Simulation summary

Within DFT (PBE), Ga2SiO5 in Pnma is found to have a lattice constant a of 8.030 angstrom, a unit cell dimension b of 5.995 angstrom and a unit cell dimension c of 7.809 angstrom. A 2D form of YNbSe₄ in P2/m (N = 3 layers) was studied in vdW-DF, where its near-Fermi-level density of states (DOS, window half-width ≈ 0.2 eV) equals 0.179 states/eV per atom. Within DFT (PBE), Ta substituting for Mo in SnMoS4 in P-6m2 (1 in 4) is found to have a calculated energy of the lowest unoccupied state relative to the highest occupied state of 0.000 eV. A 2D form of Bi₂InSbTe₆ in Pm (N = 2 layers) was studied in PBE+D3(BJ), where its calculated min. direct gap equals 0.525 eV. Within PBE+rVV10L, the (11-20) surface of WSiC2 in R3m (9.3 Å film) is found to have a calculated electronic band gap of 0.00 eV. A (100) slab of t-ZrO₂ (9.0 Å thin film) was studied in DFT (PBE), where its ionisation energy equals 5.08 eV. Within DFT-LDA, a (111) slab of vacancy-ordered double perovskite Cs₂SnCl₆ (6.2 Å thin film) is found to have a calculated min. direct gap of 2.493 eV. Experiment gives bulk Cs2SnCl6 (cubic vacancy-ordered double perovskite, Fm-3m) an optical gap of 3.97 eV (powder, UV-visible reflectance/absorption). Within MACE-MPA-0 (machine-learned potential), the (010) surface of MnP-type PtGe in Pnma (7.4 Å film) is found to have a surface energy of 1.02 J/m2.